First-principles data

Compound, Symmetry, Method, Remark, Result, experiment
spinel Co₂TiO₄, Fd-3m, HSE06 hybrid DFT, -, maximum local moment m_max 2.63 Bohr magnetons; magnetic polarization J 0.94 T, "Co2TiO4 (alloy, Fd-3m): ordered moment 2.11 μB (for Co, 1.6 K, neutron powder diffraction)"
KFe₄Se₄, Amm2, r2SCAN+rVV10, -, maximum local moment m_max 3.16 Bohr magnetons; magnetic polarization J 0.00 T; min(E_non-FM) − E_FM -153 meV per magnetic atom, -
NaLi₂MnP₂, I-42d, r2SCAN meta-GGA, -, maximum local moment m_max 3.78 Bohr magnetons; magnetic polarization J 0.43 T; absolute DOS spin polarization at E_F 100 %; min(E_non-FM) − E_FM 65 meV per magnetic atom, -
perovskite GdTiO₃, -, r2SCAN meta-GGA, -, maximum local moment m_max 6.80 Bohr magnetons; magnetic polarization J 1.19 T; min(E_non-FM) − E_FM -35 meV per magnetic atom, "saturation moment per atom 1.2 μB (single crystal, magnetometry)"
Li₃CoMnO₅, C2/m, r2SCAN+U, the magnetic order is undecided, maximum local moment m_max 2.61 Bohr magnetons; magnetic polarization J 0.00 T; min(E_non-FM) − E_FM 0.0 meV per magnetic atom, -
infinite-layer SrFeO₂, -, HSE06 hybrid DFT, -, maximum local moment m_max 3.41 Bohr magnetons; magnetic polarization J 0.00 T; min(E_non-FM) − E_FM -132 meV per magnetic atom, "ordered moment 3.6 μB (for Fe, at 10 K, by neutron diffraction, on a powder)"
Ni₉O₁₀, P-1, r2SCAN+U, -, maximum local moment m_max 1.66 Bohr magnetons; magnetic polarization J 0.00 T; min(E_non-FM) − E_FM -68 meV per magnetic atom, -
Cs₂OsCl₄F₂, I4/mmm, r2SCAN+rVV10, -, maximum local moment m_max 0.96 Bohr magnetons; magnetic polarization J 0.00 T; min(E_non-FM) − E_FM -1 meV per magnetic atom, -
Heusler Co₂MnSi, -, DFT (PBE), -, maximum local moment m_max 2.89 Bohr magnetons; magnetic polarization J 1.31 T; absolute DOS spin polarization at E_F 100 %; min(E_non-FM) − E_FM 103 meV per magnetic atom, "ordered moment 3.6 μB (L21, for Mn), saturation magnetisation 1.27 T (full Heusler)"
CuMn₂O₄, R-3m, r2SCAN meta-GGA, -, maximum local moment m_max 3.72 Bohr magnetons; magnetic polarization J 0.40 T; absolute DOS spin polarization at E_F 8 %; min(E_non-FM) − E_FM -28 meV per magnetic atom, -
LiMn₃O₂F₃, P-4m2, r2SCAN+U, -, maximum local moment m_max 4.13 Bohr magnetons; magnetic polarization J 0.00 T; min(E_non-FM) − E_FM -110 meV per magnetic atom, -
ZrMnAl, Imma, r2SCAN meta-GGA, -, maximum local moment m_max 3.42 Bohr magnetons; magnetic polarization J 0.53 T; absolute DOS spin polarization at E_F 25 %; min(E_non-FM) − E_FM 8 meV per magnetic atom, -